We ran r²SCAN on ZnPb4Se5 (I-4m2) and found that its calculated energy band gap is 0.45 eV.
We ran HSEsol on monoclinic AlNbO4 (-1.5% biaxial strain in the (001) plane) and found that its calculated energy band gap is 5.08 eV.
When VNbO4 (Cmmm) (-1% biaxial strain in the (010) plane) is calculated with PBEsol, the calculated energy band gap is 0.00 eV.
When cubic SrZrO3 (Pm-3m) is calculated with GW (G0W0 from PBE), the calculated energy band gap is 4.95 eV.
When GeSiN2O (Cm) (-1.5% biaxial strain in the (100) plane) is calculated with LDA, the calculated energy band gap is 3.87 eV.
We ran PBE on TiTa2NbRu4 (Cmmm) (at 16 GPa) and found that its calculated energy band gap is 0.00 eV.
When Na3Cd2 (P4/mmm) (at 2 GPa) is calculated with PBEsol, the calculated energy band gap is 0.00 eV.
We ran PBEsol on SnSiC2 (P3m1) and found that its calculated energy band gap is 0.67 eV.
We ran r²SCAN+rVV10 on AlBN2 (P3m1) and found that its calculated energy band gap is 2.46 eV.
We ran HSE06@PBE on a sheet of InSbS3 (on the lattice of InSbSe3) and found that its calculated energy band gap is 1.22 eV.
When HfZrTi2Si8 (C222) (+2.4% shear strain between [100] and [001]) is calculated with LAK, the calculated energy band gap is 0.00 eV.
We ran r²SCAN on CaAlMn2Bi4 (Pmm2) and found that its calculated energy band gap is 0.00 eV.
We ran PBEsol on GaN (on the lattice of AlN) and found that its calculated energy band gap is 2.34 eV. Measurements on unstrained GaN (2H, P63mc) find a band gap of 3.39 eV (direct).
We ran LDA+SOC on VNbC2 (P4/mmm) (on the lattice of ZrNbC2) and found that its calculated energy band gap is 0.00 eV.
When a sheet of BiSbSe2Te is calculated with WC, the calculated energy band gap is 0.82 eV.
When WSTe (Pm) is calculated with r²SCAN+D3(BJ), the calculated energy band gap is 0.00 eV.
When Al4TeSeS2 (P3m1) (+1% biaxial strain in the (0001) plane) is calculated with GW (G0W0 from PBE), the calculated energy band gap is 1.53 eV.
We ran PBE on ilmenite ZnSnO3 and found that its calculated energy band gap is 1.54 eV. Experiment gives it an optical gap of 3.7 eV (at an unstated temperature, by optical absorption).
When Sr2ZrSnO6 (I4/m) is calculated with optB88-vdW, the calculated energy band gap is 4.23 eV.
When Ca3PbF8 (Cmmm) (+1.5% biaxial strain in the (001) plane) is calculated with PBEsol, the calculated energy band gap is 4.91 eV.
When LaYLu2O6 (Pm) (+2% uniaxial strain along [100]) is calculated with HSE06@PBE, the calculated energy band gap is 5.35 eV.
When NdCd (Pm-3m) (-1% biaxial strain in the (110) plane) is calculated with PBEsol, the calculated energy band gap is 0.00 eV.
When zinc-blende AlN is calculated with RPBE+D4, the calculated energy band gap is 3.37 eV. Experiment gives it a band gap of 5.34 eV (zincblende).
We ran HSEsol on Sr2TiRuO6 (I4/m) and found that its calculated energy band gap is 0.00 eV.
When WMo3S6Te2 (Imm2) (+3% biaxial strain in the (010) plane, other dimensions held) is calculated with rev-vdW-DF2 (remark: doubtful: the gap is so narrow that the bands may be crossed or inverted), the calculated energy band gap is 0.14 eV.
When NaCl-type SrTe (+2% uniaxial strain along [111]) is calculated with GW (G0W0 from PBE), the calculated energy band gap is 2.88 eV. When unstrained SrTe (Fm-3m) is measured, the smallest direct gap is 3.6 eV (optical spectroscopy).
When SnSi7Ge8 (P-4m2) is calculated with PBE0@PBE, the calculated energy band gap is 1.42 eV.
We ran PBEsol on a sheet of Bi5SbTe9 (+1% biaxial strain in its plane) and found that its calculated energy band gap is 0.73 eV.
When AlGa3O6 (R3) (+1.6% biaxial strain in the (10-10) plane) is calculated with HSE06@PBE, the calculated energy band gap is 4.80 eV. Measurements on Al0.5Ga1.5O3 (alloy, monoclinic beta, C2/m) find a band gap of 5.15 eV (film, XPS energy loss onset).
We ran GW (G0W0 from PBE) on cubic BAs (F-43m) (+1.12% shear strain between [110] and [001]) and found that its calculated energy band gap is 1.72 eV. In the lab, unstrained BAs (cubic (zinc blende), F-43m) shows a band gap of 1.82 eV (single crystal, 300 K, UV-visible absorption).
When TaMoN (P4/nmm) is calculated with LAK, the calculated energy band gap is 0.00 eV.
When Pb4GeSn3 (P2) (+2% uniaxial strain along [001]) is calculated with LDA, the calculated energy band gap is 0.00 eV.